Simulation summary

cadmium zinc tin oxide CdZnSnO₄ (Pmma, orthorhombic) / MACE-MPA-0+D3(BJ) (machine-learned potential) / bulk modulus 137 GPa
copper tin sulfide Cu₂SnS₃ (Cm, monoclinic), chemically ordered, Cm / PET-OMAD-S (machine-learned potential) / bulk modulus 71 GPa
indium aluminum antimonide In₅AlSb₆ (Cm, monoclinic) / PET-OMat-S (machine-learned potential) / bulk modulus 41 GPa
L21-TiNi₂Al / DFT-PBEsol / bulk modulus 180 GPa
Cd1 Hg1 S1 Te1 (R3m, rhombohedral) / MACE-MPA-0 (machine-learned potential) / bulk modulus 38 GPa
hexagonal K₃Sb / PET-OMAD-S (machine-learned potential) / bulk modulus 12 GPa
SiGe (Imm2) / SevenNet-l3i5 (machine-learned potential) / bulk modulus 78 GPa
Pt₂Zn₃ intermetallic (P6₃/mmc, hexagonal) / PET-OMat-S (machine-learned potential) / bulk modulus 106 GPa
aluminum boride AlB₂ (P6/mmm, hexagonal), fixed MgB₂ cell / DFT (LDA) / bulk modulus 113 GPa [expt.: unstrained AlB2 (P6/mmm): bulk modulus = 170 GPa]
hafnium molybdenum oxide HfMoO₅ (C2/m, monoclinic), ordered Cm structure with 86% unlike-atom pairs / PET-MAD-S 1.6 (machine-learned potential) / bulk modulus 110 GPa
As1 Ga3 P2 (Imm2, orthorhombic) / PET-OMat-S (machine-learned potential) / bulk modulus 70 GPa
Ge1 Si11 (Cm, monoclinic) / MACE-MPA-0 (machine-learned potential) / bulk modulus 85 GPa
C1 Ni3 Pb1 (Pm3̄m, cubic) / DFT (LDA) / bulk modulus 214 GPa
Ge1 I3 K1 (Pm3̄m, cubic) / DFT-PBEsol / bulk modulus 21 GPa
Cd5 S2 Se2 Te1 (R3m, rhombohedral) / PET-OMat-S (machine-learned potential) / bulk modulus 45 GPa
mercury zinc telluride Hg₂ZnTe₃ (C2, monoclinic) / DFT-PBE / bulk modulus 16 GPa
BaCaF4 (R-3m) / SevenNet-0 (machine-learned potential) / bulk modulus 62 GPa
Cd5HgZn2Se8 (P3m1) / Stillinger-Weber (force field) / bulk modulus 57 GPa
HfNiSi4 (R-3m) / PET-OMat-S (machine-learned potential) / bulk modulus 132 GPa
gallium arsenide GaAs (P6₃mc, hexagonal), fixed InAs cell / PW91 / bulk modulus 17 GPa [expt.: unstrained GaAs (cubic, F-43m): bulk modulus = 75 GPa]
Hg1 Se1 Te1 Zn1 (Pmm2, orthorhombic), fixed CdHgSeTe cell / DFT-PBE / bulk modulus 24 GPa
Cu (Fm-3m) / DFT-PBEsol / bulk modulus 170 GPa [expt.: bulk modulus = 140 GPa (cold-drawn)]
melilite-type La₂Si₃N₄O₃ / MACE-MPA-0 (machine-learned potential) / bulk modulus 158 GPa
Pt (Fm3̄m, cubic) / DFT (LDA) / bulk modulus 311 GPa [expt.: bulk modulus = 277 GPa (equation of state from compression to 100 GPa)]
gallium aluminum nitride Ga₂AlN₃ (P3m1, trigonal) / PET-OMat-S (machine-learned potential) / bulk modulus 175 GPa
B11 ZrAg (P4/nmm, tetragonal) / MEAM (force field) / bulk modulus 103 GPa
barium titanium selenide BaTiSe₃ (Amm2, orthorhombic) / SevenNet-l3i5 (machine-learned potential) / bulk modulus 51 GPa
Mo1 S1 Se1 (P3̄m1, trigonal) / PBE+D3(BJ) / bulk modulus 59 GPa
B1 Ga1 P2 (P3m1, trigonal) / PET-OMat-S (machine-learned potential) / bulk modulus 102 GPa
BaSrSnTiO6 (Pmm2) / SevenNet-l3i5 (machine-learned potential) / bulk modulus 133 GPa
yttrium cadmium silicide YCd₂Si₂ (P3̄m1, trigonal) / PET-OMat-S (machine-learned potential) / bulk modulus 66 GPa
PtPd2NiSi4 (Pm) / PET-OMat-S (machine-learned potential) / bulk modulus 153 GPa